Simulation summary

* tetragonal selenium diiodide (SeI2) [P42/mnm]: LDA average volume per atom 36.1 A^3/atom
* Sc2YAlO6 [R3]: MACE-MPA-0 (machine-learned potential) average volume per atom 11.6 A^3/atom
* monoclinic ScYGa2N4 [Pm], on the lattice of ScInGa2N4: PBEsol reciprocal of the direction-averaged inverse hole effective mass 2.370 m0
* trigonal VSi5C6 [P3m1], no spin: LDA theoretical bandgap 0.00 eV
* wurtzite indium nitride: PBE (remark: doubtful) Voigt–Reuss–Hill shear modulus 51.41 GPa, isotropic Young's modulus in the Voigt–Reuss–Hill (VRH) scheme 135.2 GPa, elastic stiffness c11 197.4 GPa, elastic stiffness c12 95.08 GPa, elastic stiffness c13 76.25 GPa, elastic stiffness c33 206.3 GPa [measured: C12 = 104 GPa (wurtzite, 300 K); InN (P63mc): C11 = 225 GPa (film, grazing-incidence inelastic x-ray scattering), C13 = 108 GPa (film, grazing-incidence inelastic x-ray scattering), C33 = 265 GPa (film, grazing-incidence inelastic x-ray scattering)]
* tetragonal Pd4Se [P-421c], -1% biaxial strain in the (001) plane: r2SCAN ε⊥ (normal to the (001) plane) 1.520 %
* MoSSe, free-standing 2D crystal: r2SCAN CBM depth below vacuum 4.21 eV
* trigonal Sc2Ge2Te5 [P-3m1], P-3m1 order with 0% unlike pairs: LDA (remark: doubtful: it includes the strain energy of another functional's geometry) configurational energy relative to the ordered P-3m1 structure containing 29% unlike pairs 50.01 meV per atom